RuRh3In4 in R3 was studied in r²SCAN+rVV10, where its bulk modulus B equals 164 GPa. Mg2TaON2 in P6_3/mmc, #194 was studied in r²SCAN, where its bulk modulus B equals 215 GPa. Within r²SCAN, CsIr2As2 in I4/mmm, #139 is found to have a bulk modulus B of 60 GPa. WSi2As4 in R3m, #160 was studied in r²SCAN, where its bulk modulus B equals 37 GPa. Within r²SCAN, Mn4FeS5 in P4/nmm, #129 is found to have a bulk modulus B of 68 GPa. Al2O3 in P-3m1 was studied in r²SCAN, where its bulk modulus B equals 184 GPa. Experimentally, Al2O3 (R-3c) has a bulk modulus of 254 GPa. Mg2NTe in P63/mmc was studied in r²SCAN, where its bulk modulus B equals 81 GPa. Within r²SCAN, InNb4O5F in P4/mmm, #123 is found to have a bulk modulus B of 160 GPa. Pd2HfS6 in P-3m1, #164 was studied in r²SCAN+rVV10, where its bulk modulus B equals 43 GPa. orthorhombic CuTa2O6 in Pmmm, #47 was studied in r²SCAN+U, where its bulk modulus B equals 194 GPa. Within r²SCAN+rVV10, NiBi2 in Fm-3m is found to have a bulk modulus B of 83 GPa. Within r²SCAN+U, NiPtCr2O6 in R3, #146 is found to have a bulk modulus B of 224 GPa.